First-principles data

Compound	Symmetry	Case	lab value	Functional	Remark	Result
C₃GeSi₄	Amm2	-	-	PBE+D3(BJ)	-	heat of formation 0.17 eV/atom
BCCo₄	I422	without spin polarization	-	DFT (LDA)	-	computed energy band gap 0.00 eV
ordered CdSe₀.₃₇₅Te₀.₆₂₅	Pm	-1.2% strain applied along the [010] axis	-	DFT (LDA)	doubtful: the gap is so narrow that the bands may be crossed or inverted	computed energy band gap 0.14 eV
zinc-blende AlP	F-43m	-	-	revPBE	-	hole effective mass (harmonic mean over directions) 0.345 m0
ordered PbGe₀.₅Sn₀.₅	Pmm2	-	-	PET-MAD-S 1.6 (machine-learned potential)	without LO-TO splitting	highest Γ-point phonon frequency 200 cm-1
NNb	I4₁md	-	NNb (hexagonal epsilon-NNb, P63/mmc): bulk modulus 373.3 GPa (ceramic, 300 K, ultrasonic interferometry)	PET-OMat-S (machine-learned potential)	-	bulk elastic modulus 312 GPa
B2 TiZn	-	-	a = 3.146 Å (B2 (CsCl type))	DFT-PBEsol	-	theoretical density 6.314 g/cm^3; average nearest-neighbor distance ⟨dNN⟩ 2.684 angstrom; a-axis lattice constant 3.100 angstrom; average distance from the Ti site to its 8 nearest neighbors 2.684 angstrom
BiSb₃Se₆	R3m	under biaxial strain of -4.5% in the (0001) plane, other dimensions fixed	-	DFT (LDA)	-	E_strain 48.38 meV per atom; average of the two in-plane principal stresses (tension taken as positive) -7.215 GPa
Co₄FePt₃	I4/mmm	-	-	AM05	-	magnetic moment per atom 1.35 μ_B/atom
ordered In₀.₅Ga₀.₅S	R3m	+2% equibiaxial strain in (0001)	-	MACE-MPA-0+D3(BJ) (machine-learned potential)	-	lowest optical phonon frequency at Γ (imaginary shown as negative) 65.62 cm-1
Al₂CoNi	P2/m	-	-	MACE-MPA-0 (machine-learned potential)	-	V/N 12.3 Å³ per atom
Cd2Hg2ZnTe5	Imm2	-	-	DFT-PBEsol	-	theoretical density 6.658 g/cm^3; average nearest-neighbor distance ⟨dNN⟩ 2.767 angstrom; a-axis lattice constant 4.544 angstrom; b-axis lattice constant 4.549 angstrom; length of lattice vector c 32.08 angstrom; average distance from the Te site to its 4 nearest neighbors 2.783 angstrom
cubic double perovskite CaO₆Sr₂W	-	under 6 GPa	CaO6Sr2W (P21/c) at ambient pressure: volume 13.84 Å³/atom (293 K, diffraction)	DFT-PBEsol	-	V/N 13.3 Å³ per atom
ordered In₀.₅Ga₀.₅N	Cm	-2.25% equibiaxial strain in (010)	-	MACE-MPA-0 (machine-learned potential)	-	E_strain 11.20 meV per atom; average of the two in-plane principal stresses (tension taken as positive) -5.794 GPa
ordered Hf₀.₅Zr₀.₅	P6̄m2	under biaxial strain of +3% in the (0001) plane, other dimensions fixed	-	DFT-PBEsol	without LO-TO splitting	highest Γ-point phonon frequency 120 cm-1
rhombohedral BiFeO₃	-	+2.4% equibiaxial strain in (0001)	-	PET-OMat-S (machine-learned potential)	-	E_strain 13.06 meV per atom; average of the two in-plane principal stresses (tension taken as positive) 6.499 GPa